Calculated properties

Task: estimate the r²SCAN result for the random-alloy phase of Ta0.75Ti2.25Ge (I-4).
Answer: average volume per atom 17 Å3/atom

Q: What does r²SCAN give for the random-alloy phase of Rh0.222Al3.778C3 (R-3m) (remark: Its Rh was calculated without spin, though such an ion may have a moment. In our three tests the state with spin was the lower, so these values may be a wrong state's)?
A: The average volume per atom is 12 Å3/atom.

Q: What does r²SCAN give for the random-alloy phase of La0.5Sr0.5Al4 (I4/mmm)?
A: The average volume per atom is 22 Å3/atom.

Task: estimate the r²SCAN result for a random alloy of W0.238Mo0.762Si2 (I4/mmm).
Answer: average volume per atom 13 Å3/atom

Task: estimate the r²SCAN result for the random-alloy phase of Ir0.5Co0.5Al (Pm-3m).
Answer: average volume per atom 13 Å3/atom

Q: What does r²SCAN+rVV10 give for LiSc2I6 (P-1)?
A: The average volume per atom is 34 Å3/atom.

Q: What does r²SCAN+rVV10 give for a random alloy of Ba4GeAs3P (P-43n)?
A: The average volume per atom is 33 Å3/atom.

Q: What does r²SCAN+rVV10 give for PdPtTe (C2/m)?
A: The average volume per atom is 21 Å3/atom.

Task: estimate the r²SCAN result for cubic Laves phase NaAu2.
Answer: average volume per atom 20 Å3/atom
When it is measured, the volume is 20.16 Å³/atom (diffraction).

Task: estimate the r²SCAN result for the random-alloy phase of Ag0.875Cu0.125GaS2 (I-42d).
Answer: average volume per atom 21 Å3/atom

Task: estimate the r²SCAN+U result for the random-alloy phase of Y0.875Ca0.125VO3 (Pnma).
Answer: average volume per atom 11 Å3/atom

Task: estimate the r²SCAN+rVV10 result for MgAu2HF11 (P2_1/c).
Answer: average volume per atom 14 Å3/atom

Task: estimate the r²SCAN result for the random-alloy phase of HfAl0.5Mn1.5 (P6_3/mmc).
Answer: average volume per atom 16 Å3/atom

Task: estimate the r²SCAN+rVV10 result for Ca2CoIr (R3m).
Answer: average volume per atom 26 Å3/atom

Task: estimate the r²SCAN+rVV10 result for a random alloy of W0.85Hf0.15Se2 (P63/mmc).
Answer: average volume per atom 21 Å3/atom

Q: What does r²SCAN+rVV10 give for Ba2NiPt (R3m)?
A: The average volume per atom is 34 Å3/atom.

Q: What does r²SCAN give for the random-alloy phase of Cr0.75Co0.25Si (P2_13)?
A: The average volume per atom is 12 Å3/atom.

Q: What does r²SCAN give for dicobalt phosphide (Pnma)?
A: The average volume per atom is 11 Å3/atom.
In the lab, it shows a volume of 10.92 Å³/atom (diffraction).

Task: estimate the r²SCAN result for copper cobalt germanium sulfide (I-42m).
Answer: average volume per atom 18 Å3/atom
Experimentally, it has a volume of 18.35 Å³/atom (diffraction).

Q: What does r²SCAN+rVV10 give for Ca2CoSi (Fmm2)?
A: The average volume per atom is 26 Å3/atom.

Task: estimate the r²SCAN+rVV10 result for the random-alloy phase of Pd0.133Hg0.867Se (F-43m).
Answer: average volume per atom 28 Å3/atom

Q: What does r²SCAN give for a random alloy of Hf5Ge2.25Sn0.75 (P63/mcm)?
A: The average volume per atom is 20 Å3/atom.

Task: estimate the r²SCAN+rVV10 result for ordered TiTe0.5Se1.5 (C2/m).
Answer: average volume per atom 24 Å3/atom

Task: estimate the r²SCAN result for the random-alloy phase of Ho0.75Gd0.25TaO4 (P2/c).
Answer: average volume per atom 12 Å3/atom

Task: estimate the r²SCAN result for the random-alloy phase of Lu0.5In1.5O3 (Ia-3).
Answer: average volume per atom 13 Å3/atom

Task: estimate the r²SCAN result for the random-alloy phase of CdSi0.875Ge0.125P2 (I-42d).
Answer: average volume per atom 21 Å3/atom

Q: What does r²SCAN+rVV10 give for TaPNCl7 (P21/c)?
A: The average volume per atom is 25 Å3/atom.

Task: estimate the r²SCAN+U result for the random-alloy phase of Ca0.25Sr0.75V3O7 (Pnma).
Answer: average volume per atom 13 Å3/atom

Q: What does r²SCAN give for Ti4GeC3 MAX phase?
A: The average volume per atom is 12 Å3/atom.

Q: What does r²SCAN+rVV10 give for the random-alloy phase of Ge0.367Hg0.633Te (F-43m) (remark: The cell didn't keep the structure that is given, since its atoms moved up to 1.7 Å from their sites and it was strained by 25%, so its values are those of a distorted form)?
A: The average volume per atom is 32 Å3/atom.

Q: What does r²SCAN give for the random-alloy phase of In0.5Sc0.5NbO4 (P2/c)?
A: The average volume per atom is 12 Å3/atom.

Task: estimate the r²SCAN+U result for Sr3Fe3NbSi2O14 (P321).
Answer: average volume per atom 13 Å3/atom